First-principles data

TiCdGa2 in P4/mmm by hybrid DFT (HSE06) → volume per atom 16.8 A^3/atom
ordered Ba0.5Ca0.5As in #187 by hybrid DFT (HSE06) → volume per atom 31.5 A^3/atom
Cu3Au-type Pt3In, ε_[001] = +1.2%, uniaxial by r²SCAN+SOC → volume per atom 16.2 A^3/atom [experiment: unstrained Pt3In (Pm-3m): volume = 15.86 Å³/atom (diffraction)]
MgAg4Zn2Ga in #123 by r²SCAN+SOC → volume per atom 16.3 A^3/atom
platinum in #225 by hybrid DFT (HSE06) → volume per atom 15.1 A^3/atom [experiment: volume = 15.08 Å³/atom (diffraction)]
SnPtS3Se in #8 by HSE06+D3(BJ) → volume per atom 20.8 A^3/atom
NaScGeO4 in #82 by DFT (r2SCAN) → volume per atom 16.1 A^3/atom
In2Al3P3Sb2 in #160 by DFT (r2SCAN) → volume per atom 25.9 A^3/atom